Calculated properties

| compound | symmetry | measured | theory | result |
|---|---|---|---|---|
| La | P63/m | La (Fm-3m): volume = 37.30 Å³/atom (diffraction) | MACE-MPA-0 (machine-learned potential) | volume 37.3 Å³ per atom |
| Ti3Te4 | P63/m | - | r2SCAN | energy of formation -0.86 eV per atom |
| YbHg2P2 | P-3m1 | - | MACE-MPA-0 (machine-learned potential) | shear modulus (Hill average) 30.18 GPa; Young's modulus (Hill average) 78.45 GPa; elastic constant C11 122.2 GPa; elastic constant C12 55.10 GPa; elastic constant C13 33.94 GPa; elastic constant C33 103.6 GPa |
| Ta4Nb7 | P-1 | - | PET-MAD-S 1.6 (machine-learned potential) | lowest optical phonon at the zone centre (negative if imaginary) 46.01 cm⁻¹ |